DFT results

AgZn (R-3m) by DFT (LDA) => average volume per atom 14.8 Å³/atom [observed: AgZn (Pm-3m): volume = 15.72 Å³/atom (diffraction)]
monoclinic Sn5Ge5Si2 (Cm, monoclinic) by GFN1-xTB (tight binding) => bulk modulus 65 GPa
monoclinic ordered In0.375Ga0.5Al0.125As (Pm, monoclinic) by PBE0 (remark: doubtful: the step to a band edge, which was taken from another method's bands, may not hold here) => theoretical band gap 1.08 eV
hexagonal tungsten mononitride (P-6m2, hexagonal), under biaxial strain of +3% in the (0001) plane by CHGNet 0.3.0 (machine-learned potential) => softest optical mode frequency at q = 0 (negative if unstable) 323.6 cm^-1
4H-zinc(II) sulfide by DFT-PBE => softest optical mode frequency at q = 0 (negative if unstable) 54.07 cm^-1, average electronic part of the relative permittivity 5.886 [observed: ZnS (phase not stated): electronic permittivity = 5.13 (single crystal, square of refractive index extrapolated to long wavelength, prism refraction)]
monoclinic ordered Hf0.5Zr0.5SSe (Cm, monoclinic) by GW (G0W0 from PBE) => theoretical minimum direct energy gap 1.170 eV
triclinic ordered Si2.75Ge0.25N4 (P1, triclinic), under uniaxial strain of -2% in the [001] direction by DFT-PBEsol => theoretical minimum direct energy gap 4.469 eV
rhombohedral MgScGaO4 (R3m, rhombohedral) by DFT-r2SCAN => electron effective mass 0.44 m_0